DFT results

PtNi₃GeSi (P3m1, trigonal)
functional: revPBE
remark: doubtful: it includes the strain energy of another functional's geometry
ΔH_f: -0.33 eV/atom

AgCuNiSn intermetallic (F4̄3m, cubic)
functional: r2SCAN
volume: 15.1 Å³ per atom

yttrium orthoaluminate (I4/mcm, tetragonal)
functional: revPBE
CBM effective mass: 0.65 mₑ

Eu₄PrGeSi₂ (I4/mcm, tetragonal)
functional: PBE+U
volume: 30.0 Å³ per atom

SiO2 (Pccn), +1.6% biaxial strain in the (100) plane
functional: PBEsol
lattice parameter along the a axis: 4.659 angstrom
unit cell dimension b: 8.223 angstrom
length of lattice vector c: 8.775 angstrom
volumetric mass density: 2.374 g/cm^3
average nearest-neighbour interatomic distance: 1.623 angstrom
shortest Si–neighbor distance in the first coordination shell: 1.619 angstrom
lab value: unstrained SiO2 (α-tridymite): density = 2.26 g/cm³

Ag2NiSn (F-43m)
functional: PBEsol
volumetric mass density: 10.12 g/cm^3
average nearest-neighbour interatomic distance: 2.757 angstrom
lattice parameter along the a axis: 6.367 angstrom
mean distance d_avg of the 8 nearest atoms from the Ag site: 2.757 angstrom

Hg₃S₂Se (P3m1, trigonal)
functional: PBEsol
min. optical phonon freq. at Γ (imag. as negative): 20.61 1/cm

umangite (Cu₃Se₂), under biaxial strain of +1% in the (001) plane
functional: LDA
electronic DOS in a window of about ±0.2 eV centered on the Fermi energy: 0.828 states/eV per atom

Ga3AlAs4 (Amm2), at 8 GPa
functional: PBE
lattice parameter along the a axis: 3.945 angstrom
unit cell dimension b: 7.882 angstrom
length of lattice vector c: 11.13 angstrom
volumetric mass density: 5.144 g/cm^3
average nearest-neighbour interatomic distance: 2.409 angstrom
shortest Al–neighbor distance in the first coordination shell: 2.403 angstrom

TiTaAl2 (P2/m)
functional: PBE
volume: 17.0 Å³ per atom

AuCu3-type YTl3 (Pm-3m)
functional: PET-OMat-S (machine-learned potential)
volume: 27.3 Å³ per atom
lab value: volume = 25.71 Å³/atom (diffraction)

titanium niobium vanadium nitride (Ti₂NbVN₄) (R3m, rhombohedral)
functional: PBEsol
electronic DOS in a window of about ±0.2 eV centered on the Fermi energy: 0.495 states/eV per atom